First-principles data

Compound  Space group  System  Theory  Remark  Result  experimental value
Ga3P2Sb  P3m1  (11-20) surface, slab thickness = 8.0 Å  vdW-DF-C09  doubtful: it includes the strain energy of another functional's geometry  surface energy γ 0.7 J/m²  -
Ta2Mo2O11  R-3m  sheet, 2 layers  PBE+D3(BJ)  -  E_vac − E_CBM 6.0 eV  -
WMoSe4  P-6m2  arsenic-on-selenium substitution (next to 3 Mo), 1/16 substitution  optB86b-vdW  -  calculated max. energy gap near EF 0.725 eV; calculated electronic gap between occupied and empty levels 0.000 eV  Mo0.5W0.5Se2 (monolayer, P63/mmc): optical gap 1.65 eV (monolayer, 12 K, photoluminescence)
W2Se3S  Cm  sheet, 2 layers  HSE06  -  calculated Eg^dir 1.862 eV  -
NbMoAl6  P4/mmm  -  PBE  -  a-axis length 3.831 Å; length of lattice vector c 8.492 Å  -
C5Si7  P3m1  -  MS2  -  density of states within about 0.4 eV of the Fermi energy 0.164 states/eV per atom  -
GaAlAsP  Cm  (010) surface, slab thickness = 5.9 Å  r2SCAN  -  surface energy γ 0.9 J/m²  -
zinc-blende CdTe  F-43m  neutral O interstitial, 32-atom cell  PBE0  -  calculated max. energy gap near EF 2.079 eV; calculated electronic gap between occupied and empty levels 2.079 eV  undoped CdTe (F-43m): band gap 1.56 eV (bulk)
Zr3HfSe8  Pmm2  sheet, 2 layers  HSE06@PBE  -  calculated energy band gap 1.7 eV  -
w-BN  P63mc  -  PBE  -  calculated energy band gap 5.2 eV  BN (hexagonal, P63/mmc): band gap 6.4 eV (approximate)
GeBi2Te4  -  sheet, +1% in-plane biaxial strain  PW91  -  E_vac − E_VBM 5.2 eV  -
SiTiN2  R-3m  tungsten-on-titanium substitution, 1/7 substitution  PBE  -  energy of substitution 3.1 eV  -
rhombohedral aluminum carbide  R-3m  (11-20) surface, slab thickness = 8.4 Å  PET-OMAD-S+D3(BJ) (machine-learned potential)  -  surface energy γ 2.5 J/m²  -
In2NP  P3m1  (11-20) surface, 3.9 Å film  PBE+D3  -  E_vac − E_VBM 5.5 eV  -
ScBiSb2Te6  -  lead-on-antimony substitution (site 1 of 2) in a sheet, 1/4 substitution  WC  doubtful  total spin moment ms of the cell 0.000 μ_B; largest atomic spin magnetic moment 0.000 μ_B  -
Ga2TeSe  P-3m1  sheet, layer count 1  PBE+D3(BJ)  -  calculated Eg^dir 1.227 eV  GaTe0.5Se0.5 (alloy, monoclinic, C2/m): band gap 1.8 eV (nanostructure, photoluminescence)